DFT results

At the RPBE against the same mixture level, MgCoIO6 (#149) (compare: mixture) shows a RPBE formation energy with respect to the mixture of competing phases of 51 meV per atom.
At the GGA-PBE level, MgSn7 (#225) shows a magnetic moment of 0.00 μ_B/atom.
At the r²SCAN level, Li6Pb2O5 (#12) shows a crystallographic density D_x of 5.43 g/cc, an energy relative to the most stable decomposition products of 32 meV per atom and an atomisation energy per atom of 3.98 eV/atom.
At the r2SCAN+rVV10 level, Mn2Cu5GaAs2 (#139) shows a largest atom-resolved magnetic moment of 3.84 μB, a magnetisation μ_0M of 0.00 T, an abs(P(E_F)) of 0.0 % and an E(lowest non-FM order) − E(FM) of -118.1 meV per magnetic atom.
At the GGA-PBEsol level, CsPbSb (#44) shows a crystallographic density D_x of 6.55 g/cc.
When YCuSe2 (trigonal, P-3) is measured, the density is 5.57 g/cm³ (X-ray). At the r2SCAN+rVV10 level, YCuSe2 (#14) shows a crystallographic density D_x of 6.19 g/cc, an energy relative to the most stable decomposition products of -5 meV per atom and an atomisation energy per atom of 4.90 eV/atom.
At the r2SCAN+rVV10 level, Cs2Cd3GeAs4 (C222) shows a magnetic moment of 0.00 μ_B/atom.
Measurements on Mg(OH)2 (P-3m1) find a formation enthalpy of -924.66 kJ/mol, or -1.9167 eV/atom (298 K). Measurements on Mg(OH)2 (P-3m1) find a volume of 8.20 Å³/atom (diffraction). According to GGA-PBE, Mg(OH)2 (#43) (compare: structure) has a volume per atom (PBE) of 7.68 A^3/atom and a PBE formation energy of -1.677 eV/atom.